Calculated properties

## AuCa2Pt [No. 123]
GGA-PBEsol results
remark: without LO-TO splitting
highest zone-center phonon frequency: 246 cm-1

## C2N4Si [No. 224], under an applied pressure of 1 GPa
r²SCAN+D4 results
volume: 21 Å³/atom

## Al2B3N5 [R3m], at 20 GPa
evGW0@PBEsol results
calculated band gap: 4.0 eV

## BaBrI [No. 129]
B3LYP results
calculated band gap: 4.9 eV
measured: BaBrI (Pnma): band gap = 5.58 eV (measured exciton peak)

## CsKTe [P42/mmc]
GGA-PBEsol results
lowest optical phonon at the zone centre (negative if imaginary): 39.59 cm⁻¹
mean electronic relative permittivity: 3.636
long-wavelength refractive index (mean over directions): 1.907

## AlLa3O [No. 221]
PET-OMAD-S (machine-learned potential) results
lowest optical phonon at the zone centre (negative if imaginary): 54.03 cm⁻¹

## Co2FeSn [No. 123]
HSE results
net magnetic moment: 1.5 μB/atom
measured: Co2FeSn (Fm-3m): saturation moment per atom = 1.295 μB (film, 5 K, magnetometry)

## CuInNi2 [No. 123]
r²SCAN results
volume: 13 Å³/atom